{"formula": "Ruddlesden-Popper Sr2TiO4", "case": "(001) biaxial strain, ε = -1%", "xc": "DFT (PBE)", "hole conductivity effective mass (directional harmonic mean) [m₀]": 1.460}
{"formula": "rock-salt NaF", "sg": "Fm-3m, No. 225", "xc": "DFT (PBEsol)", "average volume per atom [Å3/atom]": 12.4, "experiment": "volume = 12.44 Å³/atom (303 K, diffraction)"}
{"formula": "WTiC", "sg": "I-4m2, No. 119", "xc": "PET-OMAD-S (machine-learned potential)", "average volume per atom [Å3/atom]": 12.6}
{"formula": "zinc-blende CdTe", "sg": "F-43m, No. 216", "case": "+2.4% uniaxial strain parallel to [110]", "xc": "DFT (PBEsol)", "average volume per atom [Å3/atom]": 34.4, "experiment": "unstrained CdTe (F-43m): volume = 34.01 Å³/atom (diffraction)"}
{"formula": "Mo", "sg": "Im-3m", "case": "+1.5% shear strain between [110] and [001]", "xc": "DFT (PBEsol)", "EPC constant λ": 0.430, "electron mean free path at 300 K [nm]": 12.68, "experiment": "Mo (bcc, Im-3m): electron–phonon coupling constant = 0.41 (by McMillan's formula, Coulomb pseudopotential taken as 0.13)"}
{"formula": "ZrC2", "sg": "P6/mmm, No. 191", "xc": "r2SCAN meta-GGA", "density ρ [g/cc]": 6.479, "average nearest-neighbor distance ⟨dNN⟩ [Å]": 2.068, "lattice parameter a [Å]": 3.224, "lattice parameter c [Å]": 3.281, "mean C-site bond distance (CN = 3) [Å]": 1.861}
{"formula": "zinc-blende HgSe", "sg": "F-43m, No. 216", "case": "at 8 GPa", "xc": "DFT (PBEsol)", "Voigt–Reuss–Hill shear modulus [GPa]": 7.22, "VRH-averaged elastic modulus E [GPa]": 21.09, "stiffness matrix element C11 [GPa]": 92.93, "stiffness matrix element C12 [GPa]": 87.04, "stiffness matrix element C44 [GPa]": 12.95, "VRH Poisson's ratio": 0.461, "experiment": "HgSe (F-43m) at ambient pressure: shear modulus = 14.8 GPa (isotropic average of measured elastic constants), C11 = 69 GPa (0 K, 10 MHz ultrasonic pulse-echo), C12 = 51.9 GPa, C44 = 23.07 GPa (0 K, 10 MHz ultrasonic pulse-echo), Poisson's ratio = 0.361 (isotropic average of measured elastic constants)"}
{"formula": "WMoCSi", "sg": "P3m1, No. 156", "xc": "MACE-MPA-0 (machine-learned potential)", "bulk modulus K [GPa]": 232}
{"formula": "Ta2Si", "sg": "I4/mcm, No. 140", "xc": "PET-OMAD-S (machine-learned potential)", "average volume per atom [Å3/atom]": 15.8}
{"formula": "RbO3F", "sg": "R3m", "xc": "WC", "ΔHf [eV per atom]": -0.49}
{"formula": "AlBNP", "sg": "R3m, No. 160", "case": "+3% [1-100]/[0001] shear strain", "xc": "vdW-DF2", "strain energy [meV atom⁻¹]": 3.032, "shear stress σs [GPa]": 2.600}
{"formula": "cubic BN", "case": "at 8 GPa", "xc": "DFT (PBEsol)", "Voigt–Reuss–Hill shear modulus [GPa]": 402.1, "VRH-averaged elastic modulus E [GPa]": 911.6, "stiffness matrix element C11 [GPa]": 828.8, "stiffness matrix element C12 [GPa]": 207.6, "stiffness matrix element C44 [GPa]": 477.9, "experiment": "BN (F-43m) at ambient pressure: C11 = 820 GPa; BN (cubic (c-BN), F-43m) at ambient pressure: C12 = 190 GPa; BN (cubic, F-43m) at ambient pressure: shear modulus = 405 GPa (polycrystal, 298 K, binderless sintered, grain size 2-12 um), Young's modulus = 890 GPa, C44 = 480 GPa"}